DFT results

We ran MACE-MPA-0 (machine-learned potential) on the (110) surface of NbNO [I41md] (5.6 Å film) and found that its surface energy is 1.09 J/m^2.
We ran GGA-PBE on the point defect V_In (q = 0) in beta-InSe (32-atom cell) (remark: doubtful: the moment doesn't fit the electron count, so bands are partly filled on this k-mesh) and found that its total spin magnetic moment of the cell is 0.555 Bohr magnetons and its maximum spin magnetic moment on a single atom is 0.029 Bohr magnetons.
When a (010)-oriented B27 TiSi surface (3.6 Å film) is calculated with GGA-PBEsol (remark: doubtful: it includes the strain energy of another functional's geometry), the surface energy is 2.18 J/m^2.
When a neutral S vacancy (6-fold site) in CuCrS2 [R3m] (28-atom cell, from the pure elements) is calculated with GGA-PBEsol, the energy of formation is 2.43 eV.
When a (010)-oriented GaAl2As3 surface [Imm2, #44] (12.1 Å film) is calculated with PBE+D4, the surface energy is 1.01 J/m^2.
Experiment gives Sn (I41/amd) a volume of 27.05 Å³/atom (diffraction). We ran GGA-PBE on Sn [Cmce] and found that its mean atomic volume is 28.0 Å^3/atom.
When a neutral Al-on-Ga antisite (site 3 of 3) in Ga3AlN4 [P3m1] (32-atom cell, from the pure elements) is calculated with WC (remark: doubtful: it includes the strain energy of another functional's geometry), the energy of formation is -1.91 eV.
We ran GGA-PBE on PdNi [R-3m, #166] and found that its lattice parameter a is 2.697 angstrom, its c-axis lattice parameter is 12.71 angstrom, its density is 10.28 g/cm^3, its average distance from each atom to its closest neighbor is 2.629 angstrom and its minimum distance between any two atoms is 2.629 angstrom.